DFT results

According to DFT-PBE, B₆HoTi₂ (#191) has a shear modulus of 225.6 GPa and a Young's modulus of 504 GPa.

At the DFT-r2SCAN level, CsCu(OH)3 (Cmcm) shows a magnetic moment of 0.00 μB per atom.

According to DFT-PBE, Cl₃CsNi (#221) has a largest atomic moment of 1.32 μB, a magnetisation of 0.00 T and a lead of parallel spins over the best other order of -304 meV per magnetic atom. In the lab, Cl3CsNi (P63/mmc) shows an ordered moment of 1.1 μB (for Ni, neutron diffraction).

At the DFT-HSE06 level, RbReO4 (I41/a) shows a computed band gap of 5.64 eV.

According to DFT-HSE06, NiPS (P41212) has a computed band gap of 1.75 eV.

At the r²SCAN+rVV10 level, Cs₂I₆NaPr (#225) shows a density of 4.24 g/cm³ and an energy above competing phases of 32 meV/atom.

According to r²SCAN+rVV10, KTaSe3 (C2/m) (no spin) has a computed band gap of 0.34 eV.

According to HSE06+D3, MoS₂ (#194) has a computed least direct gap of 2.27 eV, a density of 5.33 g/cm³ and an energy above competing phases of -263 meV/atom. Experimentally, it has a density of 4.998 g/cm³ (molybdenite, 299 K).

At the r²SCAN+rVV10 level, Cl₆Na₃Sc (#131) shows a formation energy of -2.25 eV per atom.

At the r²SCAN+rVV10 level, F₅KO₂V₂ (#139) shows a largest atomic moment of 0.71 μB, a magnetisation of 0.00 T and a lead of parallel spins over the best other order of -20 meV per magnetic atom.

According to DFT-r2SCAN, LaRh2Si2 (I4/mmm) has a volume of 17.6 Å³ per atom.

At the DFT-r2SCAN level, Rb2Ge4O9 (C2/m) shows a magnetic moment of 0.00 μB per atom.

At the DFT-PBE level, FeLiO₄Rb₂ (#5) shows a magnetic moment of 0.00 μB per atom.

At the r²SCANh level, BaGe₂S₅ (#5) shows a formation energy of -0.99 eV per atom.

According to DFT (LDA), Br₆Cs₂Th (#225) (compare: mixture) has a volume in LDA of 35.02 Å³ per atom and a formation energy in LDA of -1.825 eV per atom.

At the r²SCAN+U level, F₆Mn₂Ni (#146) shows a computed least direct gap of 3.46 eV.

According to DFT-r2SCAN, Co₂MgMn₃Ni₂ (#224) has a density of 7.27 g/cm³, a cohesive energy of 3.92 eV/atom and a states at Fermi level of 0.56 per eV per atom.

At the PBEsol+DMFT at 600 K level, MnSiF6 (P63/m) (double counting: following, kelvin: 600) shows a magnetic ions' share of the states at the poorer edge of the gap by DMFT, taken as 0 if there is no gap or a wide band sets it of 0.0 %.

According to DFT-r2SCAN, Ba₄CoO₁₁Ti₃ (#107) has a largest atomic moment of 2.44 μB, a magnetisation of 0.00 T and a lead of parallel spins over the best other order of -10 meV per magnetic atom.

According to DFT-r2SCAN, O₆RuScSr₂ (#87) has a density of 5.47 g/cm³, an energy above competing phases of -69 meV/atom and a cohesive energy of 5.87 eV/atom.

According to DFT-r2SCAN, Cr2(CN2)3 (C2/m) has a formation energy of -0.24 eV per atom.

At the DFT-r2SCAN level, B₂CrP₂V₂ (#194) shows a magnetic moment of 0.00 μB per atom.

At the DFT-PBE level, C₄UW₄ (#87) shows a formation energy of -0.13 eV per atom.

According to DFT-PBE, Al₄CaNa (#216) has a formation energy of -0.13 eV per atom.